Task: estimate the HSE06 hybrid DFT result for monoclinic ordered Ga₀.₂₅Al₀.₇₅P [P2₁/c, #14].
Answer: calculated min. direct gap 2.65 eV and calculated energy gap including spin-orbit interaction 2.57 eV

Q: What does HSE06 hybrid DFT give for rhombohedral ordered Ba₀.₅Sr₀.₅O [R-3m, #166]?
A: The calculated min. direct gap is 4.00 eV.

Task: estimate the HSE06 hybrid DFT result for trigonal WTl₂O₆ [P321, #150].
Answer: calculated min. direct gap 2.42 eV

Q: What does HSE06 hybrid DFT give for RbCuZrS3 [Pnma]?
A: The calculated min. direct gap is 1.37 eV and the calculated energy gap including spin-orbit interaction is 1.37 eV.
Measurements on RbCuZrS3 (Cmcm) find a band gap of 1.44 eV (diffuse reflectance).

Task: estimate the HSE06 hybrid DFT result for cubic Al₆Ba₄O₁₃ [I-43m, #217].
Answer: calculated min. direct gap 4.64 eV, density 3.79 g/cm^3 and energy relative to competing phases 14 meV/atom

Task: estimate the HSE06 hybrid DFT result for monoclinic ZrCuKS₃ [P2₁/m, #11].
Answer: calculated min. direct gap 1.45 eV, calculated energy gap including spin-orbit interaction 1.39 eV, density 3.54 g/cm^3 and energy relative to competing phases -60 meV/atom
Measurements on ZrCuKS3 (Cmcm) find a band gap of 1.4 eV (powder, diffuse reflectance).

Q: What does HSE06 hybrid DFT give for Ba2SrIn2O6 [I4/mmm] (no spin)?
A: The calculated min. direct gap is 3.07 eV and the density is 6.28 g/cm^3.

Q: What does HSE06 hybrid DFT give for Hf5O9S [P21/c]?
A: The calculated min. direct gap is 3.28 eV.

Q: What does r²SCANh give for monoclinic IrSiPo [P2₁/c, #14]?
A: The calculated min. direct gap is 1.22 eV, the calculated energy gap including spin-orbit interaction is 0.83 eV, the density is 11.59 g/cm^3 and the energy relative to competing phases is 111 meV/atom.

Task: estimate the HSE06 hybrid DFT result for AgAlS2 [Pmc21].
Answer: calculated min. direct gap 2.90 eV
Experiment gives AgAlS2 (I-42d) a band gap of 3.19 eV (the energy of the direct band-edge exciton, at 300 K, by thermoreflectance spectroscopy, on a single crystal).

Task: estimate the HSE06 hybrid DFT result for monoclinic Mg₃Si₄O₁₂ [Cc, #9].
Answer: calculated min. direct gap 5.52 eV

Task: estimate the HSE06+D3 result for tetragonal MgCs₂GeSe₄ [I-42m, #121].
Answer: calculated min. direct gap 3.24 eV, calculated energy gap including spin-orbit interaction 2.84 eV, density 4.71 g/cm^3 and energy relative to competing phases 34 meV/atom